Computed values

At the r²SCAN level, intermetallic Hf3ZrCo (space group Cmmm) shows a net spin moment of 0.0 μB/atom.
When UCoSn (P-62m) is measured, the saturation moment per atom is 0.4033 μB. At the r²SCAN level, intermetallic UCoSn (space group P-62m) shows a net spin moment of 0.7 μB/atom.
At the r²SCAN level, lanthanum copper germanide (La4Cu3Ge) (space group Pmm2) shows a net spin moment of 0.0 μB/atom.
At the r2SCAN+rVV10 level, strontium palladium neptunium selenide (SrPdNpSe3) (space group P21/m) shows a net spin moment of 0.6 μB/atom.
According to r2SCAN+rVV10, intermetallic Y5In2Bi2 (space group Cmce) has a net spin moment of 0.1 μB/atom.
According to r2SCAN+U, francium uranium bromide (Fr3UBr6) (space group P21/c) has a net spin moment of 0.3 μB/atom.
At the r2SCAN+rVV10 level, rubidium uranium titanium selenide (Rb2U2TiSe6) (space group C2/m) shows a net spin moment of 0.5 μB/atom.
According to r2SCAN+U, Ba2FeO4 (space group Pnma) has a net spin moment of 0.0 μB/atom.